| Compound | Symmetry | Case | Theory | Remark | Result | experimental value |
|---|---|---|---|---|---|---|
| ordered ZnSe$_{0.5}$Te$_{0.5}$ | P3m1 | - | PBEsol | without LO-TO splitting | highest optical phonon frequency at Γ 213 cm⁻¹ | - |
| 3R-gallium selenide | - | biaxial ε$_∥$ = +3%, (0001) plane | vdW-DF-cx | - | lowest q = 0 optical phonon frequency ν$_{opt}$ (minus sign if imaginary) 56.82 cm⁻¹ | - |
| Mg2SSe | R3m | - | PBE | - | theoretical VBM–CBM gap 2.75 eV | - |
| ordered Zr$_{0.5}$Ti$_{0.5}$O$_2$ | Cmmm | +0.75% [001] uniaxial strain | PBE | without LO-TO splitting | highest optical phonon frequency at Γ 760 cm⁻¹ | unstrained Zr0.5Ti0.5O2 (alloy, Pbcn): highest zone-centre phonon = 799 cm⁻¹ (Raman spectroscopy) |
| Er$_4$FeGe | P4/mcc | - | PBE | - | volume 24.1 A^3/atom | - |
| In$_2$GaAlS$_6$ | R3 | - | PBE | - | ΔE$_f$ -0.63 eV per atom | - |
| BaSrZrTiO$_6$ | Pmm2 | -0.8% [001] uniaxial strain | rigid-ion Morse (force field) | doubtful | E$_{strain}$ 0.720 meV atom⁻¹; tension-positive uniaxial stress -2.134 GPa | - |
| Cd₄SSeTe₂ | P3m1, trigonal | ordered P3m1 structure with 40% unlike-atom pairs | SevenNet-l3i5 (machine-learned potential) | - | volume 32.1 A^3/atom | - |
| ordered W$_{0.5}$Mo$_{0.5}$Te$_2$ | P-6m2 | biaxial ε$_∥$ = +1%, (0001) plane | SCAN | - | theoretical VBM–CBM gap 0.85 eV | - |
| ordered Si$_{0.5}$Ge$_{2.5}$N$_4$ | Pm | biaxial ε$_∥$ = +1%, (001) plane | PET-OMAD-S (machine-learned potential) | - | volume 12.2 A^3/atom | - |
| K$_2$Co$_3$ZrF$_{12}$ | R-3m | - | r2SCAN | - | largest single-site spin moment (m$_{max}$) 2.760 Bohr magnetons | - |
| YScIn$_2$Al$_2$N$_6$ | P3m1 | -0.5% [0001] uniaxial strain | PBEsol | - | mean lateral strain ε$_{lat}$ 0.101 % | - |
| CuAlCr4S8 | F-43m | -0.75% biaxial strain in the (001) plane | PBE | - | lowest q = 0 optical phonon frequency ν$_{opt}$ (minus sign if imaginary) 121.6 cm⁻¹ | - |
| Pb$_6$C$_5$Ge | P3m1 | - | rev-vdW-DF2 | - | electronic density of states near the Fermi level (within about 0.4 eV) 0.256 states/eV per atom | - |
| Ga$_2$AlAs$_3$ | P3m1 | biaxially strained by +2.4% in the (0001) plane, cell otherwise fixed | PBEsol | - | orientationally averaged effective hole mass (harmonic average) 0.146 m₀; E$_{strain}$ 13.19 meV atom⁻¹; average in-plane normal stress (+ tensile, − compressive) 3.788 GPa | - |
| ordered Ge$_{2.5}$Sn$_{0.5}$N$_4$ | Pm | biaxial ε$_∥$ = +1%, (100) plane | PBE | - | unit cell dimension a 8.174 Å; unit-cell edge length b 3.202 Å; unit cell dimension c 8.367 Å; density 5.191 g/cm3; mean distance to the closest neighbouring atom 1.873 Å; shortest Sn–neighbor distance in the first coordination shell 1.987 Å | - |
| GaB$_4$N$_5$ | R3m | - | GFN1-xTB (tight binding) | - | lowest q = 0 optical phonon frequency ν$_{opt}$ (minus sign if imaginary) 135.1 cm⁻¹ | - |
| Na3LiCl4 | P-43m | - | PET-OMAD-S (machine-learned potential) | - | volume 26.8 A^3/atom | - |
| GeScSbTe$_4$ | I-4m2 | +0.75% [001] uniaxial strain | PBE | - | unit cell dimension a 6.022 Å; unit cell dimension c 12.11 Å; density 5.668 g/cm3; mean distance to the closest neighbouring atom 2.974 Å; shortest Te–neighbor distance in the first coordination shell 2.946 Å; longest Te bond length in the first coordination shell 3.068 Å | - |
| Zn$_3$InGaO$_6$ | R3m | - | SevenNet-0 (machine-learned potential) | - | ΔE$_f$ -1.60 eV per atom | - |
| Ca$_2$TiSnO$_6$ | P4/mmm | - | PET-OMat-S (machine-learned potential) | without LO-TO splitting | highest optical phonon frequency at Γ 787 cm⁻¹ | - |
| ordered Ge$_{0.125}$Si$_{0.875}$ | Amm2 | +0.5% [001] uniaxial strain | WC | - | theoretical VBM–CBM gap 0.53 eV | - |
| GaAl$_5$P$_6$ | P3m1 | - | PBEsol | - | volume 20.4 A^3/atom | - |
| ordered AlTe$_{0.5}$Se$_{0.5}$ | Cm | - | PET-OMat-S+D3(BJ) (machine-learned potential) | - | Hill-averaged shear modulus G$_H$ 16.03 GPa; Young's modulus E in the Hill approximation 39.84 GPa | - |
| TiTaNbCo$_9$ | P4mm | biaxially strained by +3% in the (110) plane, cell otherwise fixed | PW91 | - | theoretical VBM–CBM gap 0.00 eV | - |
| WReO$_6$ | Pmma | +3% strain along the [100] axis, no transverse cell relaxation | PBEsol | - | electronic density of states near the Fermi level (within about 0.4 eV) 0.141 states/eV per atom; tension-positive uniaxial stress 11.85 GPa | - |
| In$_3$GaSe$_2$S$_2$ | R3m | biaxial ε$_∥$ = +3%, (0001) plane | MACE-MPA-0+D3(BJ) (machine-learned potential) | - | E$_{strain}$ 14.62 meV atom⁻¹; average in-plane normal stress (+ tensile, − compressive) 2.715 GPa | - |
| Sn5Ge4Pb | R3m | - | SevenNet-l3i5 (machine-learned potential) | - | volume 31.5 A^3/atom | - |
| In5Al3N4P4 | P3m1 | - | PBE | - | volume 18.8 A^3/atom | - |
| hexagonal cadmium selenide | - | at p = 4 GPa | LDA | - | ΔV/V -5.756 % | - |
| NbNiV2Si4 | Pmm2 | - | r2SCAN | - | electronic density of states near the Fermi level (within about 0.2 eV) 0.423 states/eV per atom | - |
| K$_2$GeF$_6$ (potassium hexafluorogermanate) | P-3m1 | +1.5% strain along the [0001] axis, no transverse cell relaxation | PBEsol | - | mean distance to the closest neighbouring atom 2.048 Å; shortest Ge–neighbor distance in the first coordination shell 1.821 Å; longest Ge bond length in the first coordination shell 1.821 Å | - |